Compound & Space group & Method & Remark & Result & expt. \\
\hline
CaCuP$_2$O$_7$ & P2$_1$/c & HSE06+D3 & - & ΔE$_f$ -2.38 eV/atom & - \\
ZrMo$_2$ Laves phase & - & BEEF-vdW & - & ΔE$_f$ -0.13 eV/atom & formation enthalpy -17.4 kJ/mol (powder, high-temperature direct synthesis calorimetry) \\
ZrSiS (zirconium silicon sulfide) & P4/nmm & r²SCAN0 & the same as without the splitting, since it is a metal in r²SCAN0 & maximum phonon frequency at Γ with the non-analytical term correction 352 cm⁻¹ & - \\
pyrite-type NiS2 & Pa-3 & r2SCAN meta-GGA & - & V/N 15.4 Å³ per atom & volume 15.33 Å³/atom (diffraction) \\